First-principles data

r2SCAN+U run on Ba2MnHfO6 in Fm-3m finished: energy separation to the next valence band of the same spin = 0.00 eV
r2SCAN run on IrPdGe2 in P21/m finished: Ir 5d partial density of states at the Fermi level per eV per Ir atom = 0.23, Pd 4d partial density of states at the Fermi level per eV per Pd atom = 0.15, Ge 4s partial density of states at the Fermi level per eV per Ge atom = 0.034, Ge 4p partial density of states at the Fermi level per eV per Ge atom = 0.17
r2SCAN run on Mn-Ir compound MnIr5 in No. 65 finished: magnitude of ms(Mn) with SOC = 3.40 Bohr magnetons, spin contribution to the total magnetic moment with SOC = 2.29 μB per formula unit
r2SCAN run on Y3GeO5(OH)3 in P21/m finished: E_hull = 0.0 meV atom⁻¹, atomisation energy per atom = 5.76 eV/atom, density ρ = 4.88 g cm⁻³
r2SCAN run on Mn-Ni-Ir compound MnNiIr6 in No. 123 finished: D(EF) = 0.87 per eV per atom
r2SCAN run on Li2UTi2Se6 in C2/m finished: magnetization = 0.19 T, DOS spin polarization at EF = 100 %
r2SCAN run on zirconium vanadium silicide Zr2V3Si4 in No. 14 finished: perceptual lightness L* = 75, CIE a* = 2, b* = 3, chroma C* = 4
r2SCAN run on Sc12Co6Ag in Im-3 finished: ⟨q_Bader⟩(Co) = -1.88 e, ⟨q_Bader⟩(Ag) = -2.33 e
r2SCAN run on hcp metallic rhodium finished: ΔHf = 0.05 eV/atom
r2SCAN+U run on manganese vanadium fluoride MnVF4 in No. 65 finished: per-atom electron population of the occupied Mn(3d) states = 5.1, manganese 3d band centre (filled states only, valence band top at zero) = -3.82 eV, per-atom electron population of the occupied V(3d) states = 3.4, vanadium 3d band centre (filled states only, valence band top at zero) = -0.85 eV, per-atom electron population of the occupied F(2p) states = 5.7, fluorine 2p band centre (filled states only, valence band top at zero) = -6.63 eV
r2SCAN run on Zr-Ni-Zn compound Zr3Ni6Zn2 in No. 229 finished: real part ε1 of the complex permittivity for 633 nm light = -9.1, ε2 at 633 nm = 31
r2SCAN+U run on silver plutonium chloride AgPuCl6 in No. 148 finished: calculated direct band gap = 0.63 eV, calculated fundamental gap including spin–orbit effects = 0.58 eV
r2SCAN run on Cs-Na-Pb compound Cs3NaPb4 in No. 63 finished: volume per atom = 45.3 Å³ per atom; vs experimental value: volume = 43.46 Å³/atom (diffraction)
r2SCAN+rVV10 run on C9H15N3O6S in No. 2 finished: volume per atom = 8.6 Å³ per atom
r2SCAN + spin-orbit coupling run on strontium phosphide SrP5 in No. 4 finished: SOC-induced valence-band spin splitting = 3 meV, spin splitting of the conduction band = 6 meV
HSE06 run on (CH3NH3)2NaRuCl6 in No. 12 finished: largest absolute integrated magnetization in any Ru atomic sphere = 0.77 Bohr magnetons